First-principles data

[LDA] Ca1 Ge3 S4 (space group #6), +1.2% (010) biaxial strain (remark: doubtful: the cells may differ in a second way, such as a distortion that only some of them made, so their differences needn't come from the stated change): cell volume per atom = 20 Å^3/atom
[PET-MAD-S 1.6 (machine-learned potential)] Ga1 Ge5 (space group #164) (remark: doubtful: it relaxed to a cell whose proportions differ from the given one's by over 8%): cell volume per atom = 19 Å^3/atom
[PET-OMat-S+D3(BJ) (machine-learned potential)] O5 V2 (space group #2), uniaxially strained by +1% along [100]: cell volume per atom = 13 Å^3/atom [measured: unstrained O5 V2 (Pmmn): volume 12.91 Å³/atom (diffraction)]
[PET-MAD-S 1.6 (machine-learned potential)] Cs2 H6 In1 Na1 (space group #225): cell volume per atom = 17 Å^3/atom
[PET-OMAD-S+D3(BJ) (machine-learned potential)] Li2 Mg1 Se4 Zr1 (space group #10): cell volume per atom = 19 Å^3/atom
[HSE06] O4 Pb1 Sr3 (space group #38): cell volume per atom = 17 Å^3/atom
[PBEsol] MgSiSb2 (space group I-42d): cell volume per atom = 30 Å^3/atom
[r2SCAN] Cu1 Ga3 P2 Se2 (space group #115): cell volume per atom = 21 Å^3/atom
[HSE06] As2 Ba3 N8 O6 P4 (space group #2): cell volume per atom = 14 Å^3/atom
[PBEsol] half-Heusler MgCuSb (space group F-43m): cell volume per atom = 19 Å^3/atom [measured: volume 19.55 Å³/atom (diffraction)]
[PET-OMat-S (machine-learned potential)] Mg2HgZn3S6 (space group P3m1): cell volume per atom = 22 Å^3/atom
[HSEsol] Ag1 Pt1 W1 (space group #129), +2.4% (001) biaxial strain: cell volume per atom = 16 Å^3/atom
[Stillinger-Weber (force field)] ordered Cd0.25Hg0.25Zn0.5Te (space group #156): cell volume per atom = 31 Å^3/atom
[r2SCAN] W3Te4 (space group P63/m), -1.5% uniaxial strain along [1-100]: cell volume per atom = 24 Å^3/atom
[PBEsol] Cd4 S3 Se2 Te1 Zn2 (space group #1): cell volume per atom = 25 Å^3/atom
[HSEsol] Ag1 N1 O3 (space group #167): cell volume per atom = 13 Å^3/atom [measured: Ag1 N1 O3 (Pbca): volume 12.97 Å³/atom (diffraction)]
[PBEsol] Pt1 S1 (space group #160): cell volume per atom = 17 Å^3/atom [measured: Pt1 S1 (P42/mmc): volume 18.36 Å³/atom (diffraction)]
[PBEsol] ordered Sn0.875Si0.125 (space group #160), -0.75% (11-20) biaxial strain: cell volume per atom = 33 Å^3/atom
[PBEsol] ordered Sn0.5Si0.5O2 (space group #82), uniaxially strained by -3.6% along [100]: cell volume per atom = 17 Å^3/atom
[optB86b-vdW] Cu2 La1 Ni1 (space group #166): cell volume per atom = 18 Å^3/atom
[PBEsol] Tl2SiCl6 (space group Fm-3m): cell volume per atom = 24 Å^3/atom
[PBEsol] Ga2 O3 (space group #60): cell volume per atom = 9 Å^3/atom [measured: Ga2 O3 (C2/m): volume 10.44 Å³/atom (273 K, diffraction)]
[PET-OMat-S (machine-learned potential)] ordered Cs1.25K0.75S0.5Se0.5 (space group #8), uniaxially strained by -2.4% along [100]: cell volume per atom = 44 Å^3/atom
[MS2] ordered KCsS0.5Se0.5 (space group #99): cell volume per atom = 40 Å^3/atom
[HSE06] Br2 Cl2 K1 Na2 Tl1 (space group #10): cell volume per atom = 30 Å^3/atom
[AM05] ordered Mg0.5Hg0.5Se (space group #122): cell volume per atom = 28 Å^3/atom
[PBEsol] ordered Ba0.5Sr0.5PtGe3 (space group #38), uniaxially strained by -0.5% along [001]: cell volume per atom = 21 Å^3/atom
[r2SCAN+SOC] Nb2 Ta2 Ti1 (space group #12): cell volume per atom = 18 Å^3/atom
[vdW-DF3-opt1] ordered Al0.5Ga0.5 (space group #187): cell volume per atom = 17 Å^3/atom
[PET-OMAD-S+D3(BJ) (machine-learned potential)] In1 N4 Sc2 Y1 (space group #99), +2.25% (001) biaxial strain: cell volume per atom = 12 Å^3/atom
[PBEsol] ordered K0.25Rb0.75SrBi (space group #107), +2.4% (001) biaxial strain: cell volume per atom = 47 Å^3/atom
[r2SCAN] ordered Sc0.75Ga0.25N (space group #139): cell volume per atom = 11 Å^3/atom